DFT results

monoclinic RbTaO3 by r2SCAN => bulk modulus K 77 GPa
orthorhombic perovskite NaZnF3 by r2SCAN => bulk modulus K 79 GPa [experiment: bulk modulus 64.98 GPa (powder, synchrotron X-ray diffraction in a diamond anvil cell)]